First-principles data

crystal  space group  method  calculated bandgap [eV]  measured
cubic Cs2AuSbCl6  #225  HSE06  0.91  -
cubic Tl2SrO4  #227  r2SCAN  1.09  -
Li3TaO4  Pmn21  PBE  5.27  Li3TaO4 (alloy, Fm-3m): band gap 4.65 eV
Li12Al2Si3  R-3m  PBE  0.00  -
tetragonal Sr4Ti3O10  #139  r2SCAN+rVV10  2.27  Sr4Ti3O10 (I4/mmm): band gap 3.39 eV (film, 49.3 nm, in the basal plane, ellipsometry and reflectivity)
orthorhombic Na2(ClO4)F  #46  DD-r2SCANH  11.20  -
monoclinic Tl2ThCl6  #15  HSE06  4.85  -
tetragonal barium fluoroberyllate  #88  GW (G0W0@r2SCAN)  12.14  -
tetragonal YCo4B4  #137  PBE  0.00  -
MgHf3OsRh3  P4/nmm  PBE  0.00  -
orthorhombic Tl2Cd3Se4  #72  HSE06  1.83  -
Cs3AgS2  R-3c  GW (G0W0@HSE06)  4.13  -